DFT results

optB86b-vdW run on ordered In0.5Ga0.5S, nanosheet, strained -1% along both in-plane axes finished: mean electron effective mass = 0.23 electron masses
PBE+rVV10L run on CuI2NaO6 (Pc, #7) finished: mean electron effective mass = 0.69 electron masses
PBEsol run on ordered Ge1.5Si1.5N4 (R3, #146), -0.75% [0001] uniaxial strain finished: mean electron effective mass = 0.37 electron masses
LDA run on InO3Sc (Cc, #9), in the ScBiO3 lattice finished: mean electron effective mass = 0.35 electron masses
r2SCAN run on 10H-zinc monosulfide (P63mc, #186), -1.5% strain along the [11-20] axis, no transverse cell relaxation finished: mean electron effective mass = 0.20 electron masses [experimental value: unstrained ZnS (F-43m): electron mass 0.2 m_e (infrared cyclotron resonance in pulsed fields)]
PBE run on HfO6Zr2 (Immm, #71) finished: mean electron effective mass = 0.87 electron masses
LDA run on 3R-MoSSe, +2% [11-20] uniaxial strain (remark: doubtful) finished: mean electron effective mass = 0.62 electron masses
r2SCAN run on AlInN3Sc (P-3m1, #164), P-3m1 configuration, 17% heteroatomic pairs finished: mean electron effective mass = 0.58 electron masses
PBEsol run on HfPtS4 (P2/m), -0.8% biaxial strain in the (001) plane (remark: doubtful: the k-points may have missed a band edge, or a crossing of bands) finished: mean electron effective mass = 0.39 electron masses
r2SCAN run on disilver carbonate (P63/mmc, #194) finished: mean electron effective mass = 0.52 electron masses
LDA run on Ba3SrTe4 (Pm-3m) finished: mean electron effective mass = 0.29 electron masses
PBEsol run on BaCdMoO8W (I-4, #82) finished: mean electron effective mass = 0.89 electron masses